tetragonal Mg4Au5Al (space group No. 123)
functional: MACE-MPA-0 (machine-learned potential)
remark: without LO-TO splitting
highest phonon wavenumber at q = 0 (without LO–TO splitting): 251 cm-1

monoclinic YAgS2 (space group No. 5), (100) slab, 16.6 Å thin film
functional: DFT (r2SCAN)
γ_surf: 0.6 J/m^2

monoclinic MgVI4 (space group No. 10), two-dimensional crystal, 1-layer slab
functional: HSE06+D3
cleavage energy Ecl: 0.1 J/m^2

Mo2VSe2Te4 (space group P3m1)
functional: rVV10
remark: doubtful: the moment doesn't fit the electron count, so bands are partly filled on this k-mesh
largest local magnetic moment (spin contribution): 1.099 Bohr magnetons

tetragonal Co2PtNi2Al5 (space group No. 123), (101) slab, 11.1 Å thin film
functional: DFT-PBEsol
net magnetization: 0.1 μ_B/atom

RuCo6 (space group R-3m)
functional: PET-OMat-S (machine-learned potential)
single-crystal elastic constant C44: 88.52 GPa
VRH Poisson's ratio: 0.267

3R-CuGaO2, Mn incorporated on the Cu sublattice (MnCu), x_Mn = 25%
functional: DFT (LDA)
calculated maximum gap around the Fermi energy: 0.299 eV
calculated highest occupied to lowest unoccupied eigenvalue gap: 0.000 eV
expt.: undoped CuGaO2 (R-3m): band gap 2.55 eV (powder, optical absorption)

ilmenite SnTiO3, two-dimensional crystal, 1-layer slab
functional: HISS
ionisation energy: 6.5 eV

trigonal HfNbPtS6 (space group No. 156)
functional: rVV10
density of states within about 0.4 eV of the Fermi energy: 0.267 states/eV per atom

tetragonal Ta2VW3 (space group No. 123), neutral vanadium antisite on the Ta site, calculated in a cell of 24 atoms
functional: r2SCAN+rVV10
density of states within about 0.4 eV of the Fermi energy: 0.789 states/eV per atom

monoclinic TaSn2PtSe8 (space group No. 6), neutral Se vacancy (VSe) (site 2 of 8), calculated in a cell of 36 atoms
functional: v2-sregTM
remark: doubtful: the average over energy may be far from the value at the Fermi level itself, and can even change the other way
density of states within about 0.4 eV of the Fermi energy: 0.257 states/eV per atom

monoclinic Mg2Au3Ag4 (space group No. 12)
functional: HSE12s+SOC
calculated bandgap: 0.0 eV

ZrCuGa (space group Imm2), neutral Cu-on-Ga antisite, 24-atom cell
functional: HSE12s
density of states within about 0.4 eV of the Fermi energy: 0.588 states/eV per atom

Sb2S3, sheet
functional: DFT-PBEsol
reciprocal of the direction-averaged inverse hole effective mass: 1.145 m_0

monoclinic K2Li2ThS4 (space group No. 12), (010) slab, 6.2 Å thin film
functional: HISS
remark: doubtful: it includes the strain energy of another functional's geometry
γ_surf: 0.7 J/m^2

hexagonal WRh3 (space group No. 194), Mg incorporated on the W sublattice (MgW), site fraction 1/6
functional: MACE-MPA-0 (machine-learned potential)
substitution energy E_sub: -0.1 eV

hexagonal La3MnGaSe7 (space group No. 173)
functional: r2SCAN+rVV10
remark: not the ground state
calculated maximum gap around the Fermi energy: 1.523 eV
calculated highest occupied to lowest unoccupied eigenvalue gap: 1.523 eV

hexagonal Co3Al (space group No. 187), (11-20) slab, 7.7 Å thin film
functional: WC
remark: doubtful: it includes the strain energy of another functional's geometry
γ_surf: 2.7 J/m^2

CdPt2Ga (space group Fmmm)
functional: DFT (r2SCAN)
density of states within about 0.4 eV of the Fermi energy: 0.279 states/eV per atom

SnAl4O7 (space group Pmn21), Bi substituting for Sn, 1 in 4
functional: hybrid DFT (HSE06)
cell parameter a: 12.64 Å
lattice constant b: 5.197 Å
c-axis lattice parameter: 4.997 Å
doped-site bond distance d_avg, averaged over the 3 nearest neighbours: 2.409 Å
ΔV/V (per-atom volumes): -0.415 %

hexagonal Ga3AlSe4 (space group No. 186), neutral Ga vacancy (VGa) (site 2 of 3), 48-atom cell, chemical potentials of the pure elements
functional: rVV10
E_form: 2.6 eV

tetragonal MgPdAu6 (space group No. 139), (100) slab, 8.0 Å thin film
functional: hybrid DFT (HSE06)
work function φ: 4.6 eV

rhombohedral Ba6MoWO12 (space group No. 148)
functional: DFT (r2SCAN)
incompressibility: 87 GPa

Sn3Si3N8 (space group Cc)
functional: DFT (r2SCAN)
density ρ: 4.909 g/cm3
mean nearest-neighbour distance: 1.802 Å
cell parameter a: 8.546 Å
lattice constant b: 14.66 Å
c-axis lattice parameter: 5.971 Å
angle between the a and c axes of the conventional cell: 91.85 degrees